Calculations on Cs2KMoBrF5 (I4mm) (+3% biaxial strain in the (001) plane, other dimensions held) with HSE06 (remark: without LO-TO splitting) yield a highest zone-center phonon frequency of 469 cm-1. Calculations on intermetallic MgLa$_{4}$Ga (P4/mmm) with PBEsol (remark: without LO-TO splitting) yield a highest zone-center phonon frequency of 206 cm-1. Calculations on Sn$_{4}$ZrS$_{9}$Te (P3m1) with rVV10 (remark: without LO-TO splitting) yield a highest zone-center phonon frequency of 327 cm-1. With PET-MAD-S 1.6 (machine-learned potential), we obtain for Ga$_{3}$Al$_{3}$B$_{2}$As$_{8}$ (R3m) (remark: without LO-TO splitting) a highest zone-center phonon frequency of 652 cm-1. Calculations on In3AlAs4 (I-42m) with PBEsol (remark: without LO-TO splitting) yield a highest zone-center phonon frequency of 337 cm-1. Calculations on SrPbS$_{2}$O$_{8}$ (P$\bar{3}$m1) (cell parameters taken from SrCaS$_{2}$O$_{8}$) with PBEsol (remark: without LO-TO splitting) yield a highest zone-center phonon frequency of 1190 cm-1. With PET-MAD-S 1.6 (machine-learned potential), we obtain for HfZrMo2Si2 (Cm) (remark: without LO-TO splitting) a highest zone-center phonon frequency of 388 cm-1. Calculations on chromium cadmium gallium fluoride (CrCdGaF$_{6}$) (P312) with LDA+U (remark: doubtful: it relaxed to a cell whose proportions differ from the given one's by over 8%; without LO-TO splitting) yield a highest zone-center phonon frequency of 505 cm-1. With r2SCAN+D3(BJ), we obtain for RbHS (Cmcm) (+2% biaxial strain parallel to (001)) (remark: without LO-TO splitting) a highest zone-center phonon frequency of 2641 cm-1. With r²SCAN, we obtain for In$_{3}$Al$_{2}$P$_{3}$As$_{2}$ (Imm2) (remark: without LO-TO splitting) a highest zone-center phonon frequency of 415 cm-1. Calculations on SnTiS$_{2}$Se$_{2}$ (P3m1) (P = 6 GPa) with rVV10 (remark: without LO-TO splitting) yield a highest zone-center phonon frequency of 344 cm-1. Calculations on ordered In$_{0.25}$Al$_{0.75}$As (Pmm2) with r2SCAN+D3(BJ)-ATM (remark: without LO-TO splitting) yield a highest zone-center phonon frequency of 382 cm-1. Calculations on intermetallic TaNb$_{2}$W$_{3}$ (Amm2) with HSE06 (remark: without LO-TO splitting) yield a highest zone-center phonon frequency of 246 cm-1. Calculations on intermetallic TaPt (P4/mmm) with r²SCAN (remark: without LO-TO splitting) yield a highest zone-center phonon frequency of 160 cm-1. Calculations on 4Hb-TaS$_{2}$ (P6$_{3}$/mmc) (-2.25% biaxial strain parallel to (11$\bar{2}$0)) with rVV10 (remark: without LO-TO splitting) yield a highest zone-center phonon frequency of 384 cm-1. Experimentally, unstrained TaS2 (2H, P63/mmc) has a highest zone-centre phonon of 404 cm⁻¹ (single crystal, 300 K, Raman spectroscopy). With BEEF-vdW, we obtain for lanthanum cobalt boride (LaCo$_{2}$B$_{2}$) (I4/mmm) (remark: without LO-TO splitting) a highest zone-center phonon frequency of 582 cm-1.